Q: What does DFT (r2SCAN) give for Mg3PdPt2In3 (P-62m)?
A: The resistivity × MFP, worst axis is 17.8 ×10⁻¹⁶ Ω m².

Task: estimate the DFT (r2SCAN) result for HgTb (Pm-3m, no. 221) (remark: 4f levels left out).
Answer: calculated band gap including spin-orbit coupling 0.00 eV

Q: What does r²SCAN+rVV10 give for C16H12FeN8 (C2/c, no. 15)?
A: The average volume per atom is 11 A^3/atom.

Q: What does r²SCAN+U give for Cl6KPuRb2 (P21/c, no. 14)?
A: The spontaneous magnetization is 0.17 T.

Task: estimate the r²SCAN+U result for CoLi4O4 (P-1, no. 2).
Answer: conduction-band effective mass 41.00 m0

Experimentally, RhV (P4/mmm) has a volume of 13.58 Å³/atom (diffraction).
Task: estimate the DFT (r2SCAN) result for RhV (Cmmm, no. 65).
Answer: average volume per atom 14 A^3/atom

Task: estimate the r²SCAN+U+rVV10 result for FeH10O16P4 (P-1, no. 2).
Answer: average volume per atom 9 A^3/atom

Task: estimate the r²SCAN+rVV10 result for Ir3Te8 (R-3).
Answer: nearest-neighbour bond length d(Ir–Te) 2.66 angstrom

Task: estimate the DFT (r2SCAN) result for Ag6GeO8Se (I41/amd, no. 141).
Answer: reflectance at a wavelength of 450 nm 21 %, reflectance at a wavelength of 550 nm 20 %, reflectance at a wavelength of 633 nm 20 % and reflectance at a wavelength of 650 nm 19 %

Q: What does DFT (r2SCAN) give for Co2FeRh9 (P4/mmm, no. 123)?
A: The logarithmic derivative of the magnetic moment with respect to volume is 0.79 and the bulk modulus under hydrostatic loading is 248 GPa.

Task: estimate the r²SCAN+U+rVV10 shifted to the HSE06 gap result for Ba2Cl8MnTl (P-1, no. 2).
Answer: long-wavelength index of refraction 1.95, electronic dielectric constant 3.81, refractive index n (λ = 589 nm) 2.05, optical anisotropy Δn in the long-wavelength limit 0.213, birefringence (λ = 589 nm) 0.296 and direct absorption edge (α = 1 μm⁻¹) 1.85 eV

Task: estimate the DFT (r2SCAN) result for N2SSc6 (C2/m, no. 12).
Answer: logarithmic derivative of the magnetic moment with respect to volume 1.26 and bulk modulus under hydrostatic loading 85.5 GPa

Q: What does r²SCAN+rVV10 give for copper antimony disulphide (P-1, no. 2)?
A: The CB effective mass mn* within the layers is 0.42 m0, the electron DOS mass mde is 0.80 m0, the effective density of states in the conduction band at 300 K is 1.8e+19 per cm³, the ΔE to next CB is 0.18 eV, the hole effective mass is 0.88 m0 and the in-plane hole effective mass is 0.69 m0.

Q: What does DFT (r2SCAN) give for MgRh2Sn4 (R-3m, no. 166)?
A: The C_abs/V of a small sphere in water (400–700 nm) is 20 μm²/μm³ and the C_abs/V of a small sphere in water (700–1350 nm) is 5.6 μm²/μm³.

Task: estimate the r²SCAN+rVV10 result for Ag3SbSe4 (I-42m, no. 121).
Answer: electric field gradient (EFG) Vzz at antimony nuclei 0.63 ×10²¹ V/m², ηQ(Sb) 0.00, absolute value of eQV_zz/h at the antimony nucleus 8.25 MHz, highest Sb NQR frequency 2.48 MHz, electric field gradient (EFG) Vzz at selenium nuclei 39.4 ×10²¹ V/m² and ηQ(Se) 0.06

Task: estimate the DFT (r2SCAN) result for PtSi2Y3Zn3 (P-62m, no. 189).
Answer: heat of formation -0.8 eV per atom